Computed values

SiO2 (I41/amd), +4.5% biaxial strain in the (100) plane | BKS (force field) | average volume per atom: 8.7 Å^3/atom; vs expt.: unstrained SiO2 (P3221): volume = 12.55 Å³/atom (diffraction)
PtWSe₄ (P2/m, monoclinic) | vdW-DF2 | formation energy from the elements: -0.18 eV atom⁻¹